Computed values

Gd4CuSn8 in Pmm2
functional: PBE+U
largest atomic spin magnetic moment: 6.940 μB

MnNiP2S6 in C2
functional: HSE06
largest atomic spin magnetic moment: 4.439 μB

K2NiO2 in I4/mmm, -3% biaxial strain in the (001) plane
functional: HSE06
largest atomic spin magnetic moment: 1.412 μB

cubic strontium nickel tungstate in Fm-3m, under biaxial strain of -2.4% in the (111) plane
functional: PBEsol
largest atomic spin magnetic moment: 1.598 μB
strain energy per atom: 13.27 meV/atom
average in-plane stress (σxx + σyy)/2 (tensile > 0): -7.284 GPa
lab value: Sr2NiWO6 (I4/m): ordered moment = 1.9 μB (for Ni, give or take 0.2, at 1.5 K, by neutron diffraction, on a powder)

MnZnS2 in Cm, (010) plane strained biaxially by +1.5%, remaining dimensions unchanged
functional: PBEsol
largest atomic spin magnetic moment: 4.040 μB
strain energy per atom: 3.980 meV/atom
average in-plane stress (σxx + σyy)/2 (tensile > 0): 2.271 GPa

Li4Ag2V3F18 in C2/m
functional: PBE+U
largest atomic spin magnetic moment: 1.010 μB

TiVO4 in P21/c
functional: vdW-DF-C09
largest atomic spin magnetic moment: 0.827 μB

MnCoC2O6 in R-3, under biaxial strain of -2.25% in the (0001) plane
functional: PBE
largest atomic spin magnetic moment: 4.451 μB
strain energy per atom: 8.165 meV/atom
average in-plane stress (σxx + σyy)/2 (tensile > 0): -5.472 GPa

Ir9Ni3C5 in P-62m
functional: PBE
largest atomic spin magnetic moment: 0.730 μB

Ca3MnO4 in P4/mmm
functional: LDA
remark: not the ground state
largest atomic spin magnetic moment: 4.767 μB

CsCrP2Se7 in C2, at 0.5 GPa
functional: PBE
largest atomic spin magnetic moment: 2.835 μB

CoPt5Ge5 in P21/m
functional: PBE
largest atomic spin magnetic moment: 0.000 μB

Mn3BiO8 in R-3m
functional: r2SCAN
largest atomic spin magnetic moment: 2.826 μB

BiMn2VO7 in Cm, under biaxial strain of +2% in the (001) plane
functional: PBE+U
largest atomic spin magnetic moment: 3.887 μB

VSnS4 in P3m1, (0001) plane strained biaxially by -2.25%, remaining dimensions unchanged
functional: PBE+D3(BJ)
largest atomic spin magnetic moment: 1.073 μB
strain energy per atom: 11.92 meV/atom
average in-plane stress (σxx + σyy)/2 (tensile > 0): -4.346 GPa

HfMoN2F2 in P-4m2, constrained to the HfZrN2F2 lattice
functional: rVV10
largest atomic spin magnetic moment: 1.798 μB

TlMnTiO4 in Pnma
functional: PBE+U
largest atomic spin magnetic moment: 3.870 μB

manganese telluride (MnTe) in I-4m2, at a pressure of 3 GPa
functional: PBEsol
largest atomic spin magnetic moment: 3.915 μB
lab value: MnTe (hexagonal NiAs type, P63/mmc) at ambient pressure: ordered moment = 4.8 μB (for Mn, neutron diffraction)

Li4CoF7 in F-43m
functional: PBE
largest atomic spin magnetic moment: 3.123 μB

Mn2SiTeO7 in Cm, under biaxial strain of -2.4% in the (001) plane
functional: WC
largest atomic spin magnetic moment: 3.584 μB

LiCdNi2F7 in Imma
functional: PBE+U
largest atomic spin magnetic moment: 1.830 μB

Li2MgMn3O8 in R-3m
functional: r2SCAN
largest atomic spin magnetic moment: 2.867 μB
lab value: Li2MgMn3O8 (cation-ordered cubic spinel, P4332): ordered moment = 3 μB (powder, for Mn, 1.8 K, SQUID magnetisation isotherm up to 7 T)

CaCo2B2 in Fddd
functional: PBE
largest atomic spin magnetic moment: 0.000 μB

CuCrTiSe4 in Ima2
functional: PBEsol
largest atomic spin magnetic moment: 2.632 μB